RbAuS2 [P4/mbm, No. 127] was studied in r²SCAN+rVV10, where its net moment equals 0.0 μB/atom.
S5O4 [P1] was studied in rev-vdW-DF2, where its volume equals 17 Å³/atom.
Within r2SCAN meta-GGA, Pb2GaOsO6 [C2/m, No. 12] is found to have a density of 10.46 g/cm³, an energy above competing phases of 89 meV/atom and a cohesive energy of 4.73 eV/atom.
Within DFT (PBE), RhBi3 [Pnma] is found to have a net moment of 0.0 μB/atom.
Within r²SCAN, harmonic, LiBeBO3 [P-1] is found to have a lowest optical phonon at Γ (negative if imaginary) by r2SCAN of 151 cm⁻¹, a highest phonon at Γ without the LO shift by r2SCAN of 1337 cm⁻¹, a lowest phonon among the waves that double the cell (negative if imaginary) by r2SCAN of 82 cm⁻¹, a most imaginary phonon (negative, or 0 if there is none) by r2SCAN of 0 cm⁻¹, a top of the phonon spectrum by r2SCAN of 1508 cm⁻¹ and a mean phonon frequency by r2SCAN of 604 cm⁻¹.
Mo3Si2N6 [P-3m1] was studied in r2SCAN meta-GGA, where its energy of formation equals -0.9 eV/atom.
Within r²SCAN, at 0 K, by one route, Pb2TiTcO6 [Pc] is found to have a spontaneous polarisation of 41.3 μC/cm².
Within r²SCAN+D4, PtCOI2 [P-1, No. 2] is found to have a density of 5.28 g/cm³ and an energy above competing phases of 107 meV/atom.
Within G₀W₀@r²SCAN (with r²SCAN's spin-orbit coupling added), BaSrHf2O6 [Pmma] is found to have a calculated least direct gap by G0W0 with spin-orbit coupling of 5.93 eV and a calculated excess of the least direct gap over the band gap by G0W0 with spin-orbit coupling of 0.02 eV.
Rb5(AsO4)(ClO4)2 [R3m, No. 160] was studied in DD-r²SCANH with spin-orbit coupling, where its calculated band gap equals 7.5 eV.
Cd3P2 [P-3m1, No. 164] (spin-unpolarized) was studied in r2SCAN meta-GGA, where its calculated band gap equals 0.0 eV. Experiment gives Cd3P2 (P42/nmc) a band gap of 0.5 eV.
KCaBiI6 [R3] was studied in vdW-DF-cx, where its volume equals 44 Å³/atom.
Within r²SCAN+rVV10, (Se2S6)(I2) [Cm, No. 8] is found to have a net moment of 0.0 μB/atom.
CaMgSn [F-43m, No. 216] was studied in r2SCAN meta-GGA, where its volume equals 30 Å³/atom. When CaMgSn (Pnma) is measured, the volume is 26.68 Å³/atom (diffraction).
Within r2SCAN meta-GGA, BeCrF3 [Pm-3m, No. 221] is found to have a net moment of 0.0 μB/atom.
Within r2SCAN meta-GGA, KMnP [P4/nmm] is found to have a net moment of 0.0 μB/atom.